Benchmark for Ta3AlC2 MAX phase

### Lattice constant a
| source | value | notes |
|---|---|---|
| lab | 3.09 Å | MAX phase |
| lab | 3.09 Å | 293 K, diffraction |
| lab | 3.1 Å | 293 K, diffraction |
| GGA-PBEsol | 3.077 Å | calculated |
| DFT-LDA | 3.064 Å | calculated |
| r²SCAN | 3.09 Å | calculated |
| GGA-PBE | 3.101 Å | calculated |

### Volume
| source | value | notes |
|---|---|---|
| lab | 13.32 Å³/atom | 293 K, diffraction |
| lab | 13.18 Å³/atom | 293 K, diffraction |
| GGA-PBEsol | 13.07 Å³/atom | calculated |
| DFT-LDA | 12.79 Å³/atom | calculated |
| r²SCAN | 13.21 Å³/atom | calculated |
| r²SCAN+rVV10 | 13.13 Å³/atom | calculated |
| rev-vdW-DF2 | 13.22 Å³/atom | calculated |
| SevenNet-l3i5 (machine-learned potential) | 13.43 Å³/atom | calculated |
| PET-OMAD-S (machine-learned potential) | 13.07 Å³/atom | calculated |
| GGA-PBE | 13.36 Å³/atom | calculated |
| MS-PBEl | 13.19 Å³/atom | calculated |
| revPBE | 13.49 Å³/atom | calculated |
| r²SCAN+SOC | 13.19 Å³/atom | calculated |
| HSE | 13.13 Å³/atom | calculated |
| AM05 | 13.01 Å³/atom | calculated |
| SevenNet-0 (machine-learned potential) | 13.41 Å³/atom | calculated |

### Lattice constant c
| source | value | notes |
|---|---|---|
| lab | 19.15 Å | MAX phase |
| GGA-PBEsol | 19.14 Å | calculated |
| r²SCAN | 19.2 Å | calculated |
| GGA-PBE | 19.27 Å | calculated |
| DFT-LDA | 19.01 Å | calculated |

### Density
| source | value | notes |
|---|---|---|
| lab | 12.2 g/cm³ | theoretical density from lattice parameters |
| DFT-LDA | 12.76 g/cm³ | calculated |
| GGA-PBE | 12.28 g/cm³ | calculated |
| r²SCAN | 12.45 g/cm³ | calculated |
| GGA-PBEsol | 12.58 g/cm³ | calculated |
| rev-vdW-DF2 | 12.43 g/cm³ | calculated |
| r²SCAN+rVV10 | 12.52 g/cm³ | calculated |